CdSnGe$_2$O$_7$ [C2] (under biaxial strain of -0.8% in the (001) plane) was studied in r²SCAN+rVV10, where its effective mass of electrons equals 0.27 m_e. Within DFT-LDA, wurtzite BeTe [P6$_3$mc] (uniaxially strained by +1.5% along [11$\bar{2}$0]) is found to have a calculated minimum direct energy gap of 2.675 eV. As measured, unstrained BeTe (F-43m) has a smallest direct gap of 4.2 eV. Within r2SCAN meta-GGA, YCd [Pm$\bar{3}$m] is found to have a mean atomic volume of 26.1 Å³/atom. In experiments on YCd (Pm-3m), the volume is 25.72 Å³/atom (diffraction). Within GGA-PBEsol, PdAg$_2$Sn [Fm$\bar{3}$m] (fixed PdNi$_2$Sn cell) is found to have an electronic density of states near the Fermi level (within about 0.2 eV) of 0.262 states/eV per atom and an average v$_F$ of 12.25 10⁵ m/s. Within r²SCAN+rVV10, Pb3ZrSn2O9 [P-3m1] is found to have an E$_f$ of -2.02 eV/atom. Within MACE-MPA-0 (machine-learned potential), ZrTaNb$_2$N$_4$ [R$\bar{3}$m] is found to have an elastic constant C$_{44}$ of 137.9 GPa. Within PBE+D3(BJ), Ba2CdSnH8 [P4mm] (-1% biaxial strain in the (001) plane) is found to have an electronic density of states near the Fermi level (within about 0.4 eV) of 0.073 states/eV per atom, an energy relative to the unstrained structure of 0.777 meV/atom and a half-trace of the in-plane stress tensor (compression negative) of -0.757 GPa. Within GFN1-xTB (tight binding), Sn$_2$GeSi$_2$ [Imm2] (uniaxially strained by -1.2% along [100]) is found to have an energy relative to the unstrained structure of 0.801 meV/atom and a uniaxial stress (tension positive) of -0.787 GPa. Within PW91, Ag$_2$MgC$_2$O$_6$ [R$\bar{3}$] (fixed Na$_2$MgC$_2$O$_6$ cell) is found to have a calculated band gap of 1.48 eV. Within PET-OMat-S (machine-learned potential), CsB2C6 [Amm2] (-1.6% uniaxial strain along [010]) is found to have a mean atomic volume of 15.7 Å³/atom. Within GGA-PBEsol, half-Heusler HfPdSn [F-43m] is found to have a mean atomic volume of 20.6 Å³/atom. In the lab, HfPdSn (F-43m) shows a volume of 20.83 Å³/atom (diffraction). Sn$_7$Ge [P$\bar{4}$3m] was studied in PET-OMat-S (machine-learned potential), where its bulk modulus equals 36 GPa. Within DFT-LDA, NbMo$_3$C$_2$N$_2$ [P3m1] (uniaxially strained by +1.6% along [11$\bar{2}$0], zero transverse strain) is found to have an electronic density of states near the Fermi level (within about 0.2 eV) of 0.340 states/eV per atom. Within HSEsol, ZrVO$_4$ [Pmc2$_1$] is found to have a net magnetization of 0.17 μ_B/atom. Within DFT-LDA, In$_6$PAs$_4$Sb [R3] (uniaxially strained by -1% along [1$\bar{1}$00]) is found to have a calculated band gap of 0.00 eV. WS2 [P63/mmc] (-1% biaxial strain in the (0001) plane) was studied in PET-OMat-S+D3(BJ) (machine-learned potential) (remark: without LO-TO splitting), where its highest Γ-point phonon frequency equals 442 cm^-1. Measurements on unstrained WS2 (P63/mmc) find a highest zone-centre phonon of 438.3 cm⁻¹ (powder, 300 K, infrared reflectance).